Simulation summary

Task: estimate the DFT-r2SCAN result for TaZrC2 [Pmmn].
Answer: λep 0.623 and electronic mean free path at T = 300 K 5.501 nm

Task: estimate the DFT-PBEsol result for WNbC2 [Amm2] (on the lattice of WMoC2).
Answer: λep 0.590 and electronic mean free path at T = 300 K 4.272 nm

Q: What does DFT-r2SCAN give for rock-salt lanthanum monoxide [Fm-3m] (remark: doubtful)?
A: The λep is 1.164 and the electronic mean free path at T = 300 K is 2.731 nm.
As measured, it has an electron–phonon coupling constant of 0.68 (polycrystal, by McMillan's formula, McMillan equation).

Q: What does DFT-PBEsol give for Nb2B3 [Imm2] (on the lattice of W2B3)?
A: The λep is 0.489 and the electronic mean free path at T = 300 K is 5.348 nm.

Task: estimate the DFT-r2SCAN result for NbWMo2 [Imm2].
Answer: λep 0.239 and electronic mean free path at T = 300 K 20.22 nm

Q: What does DFT-r2SCAN give for Zr2VN3 [Amm2]?
A: The λep is 0.777 and the electronic mean free path at T = 300 K is 2.518 nm.

Q: What does DFT-r2SCAN give for Mg2ScAg [F-43m]?
A: The λep is 0.224 and the electronic mean free path at T = 300 K is 9.822 nm.

Q: What does DFT-PBEsol give for RuNi2Cu [P-6m2] (-2.25% uniaxial strain along [1-100])?
A: The λep is 0.279 and the electronic mean free path at T = 300 K is 8.034 nm.

Task: estimate the DFT-r2SCAN result for VIr3 [Pm-3m] (on the lattice of TiIr3).
Answer: λep 0.333 and electronic mean free path at T = 300 K 9.916 nm

Q: What does DFT-PBEsol give for RhPt3 [Pm-3m]?
A: The λep is 0.482 and the electronic mean free path at T = 300 K is 5.181 nm.

Task: estimate the DFT-PBEsol result for TiNiSi4 [P4/mmm] (+1.6% biaxial strain in the (100) plane, other dimensions held).
Answer: λep 0.262 and electronic mean free path at T = 300 K 10.29 nm

Task: estimate the DFT-r2SCAN result for ZrWSi [Fmmm].
Answer: λep 0.628 and electronic mean free path at T = 300 K 3.047 nm

Task: estimate the DFT-r2SCAN result for TiMoSi [Fmmm].
Answer: λep 0.554 and electronic mean free path at T = 300 K 2.710 nm

Task: estimate the DFT-PBEsol result for hexagonal close-packed magnesium (-2.4% uniaxial strain along [11-20]).
Answer: λep 0.238 and electronic mean free path at T = 300 K 26.41 nm
Experiment gives unstrained Mg (hcp, P63/mmc) an electron–phonon coupling constant of 0.29 (tunnelling, proximity tunnel effect).

Q: What does DFT-r2SCAN give for Cu2IrAg [Pmmm]?
A: The λep is 0.533 and the electronic mean free path at T = 300 K is 5.114 nm.

Q: What does DFT-r2SCAN give for Nb2Mo4IrAl [Pm] (remark: doubtful)?
A: The λep is 1.425 and the electronic mean free path at T = 300 K is 0.964 nm.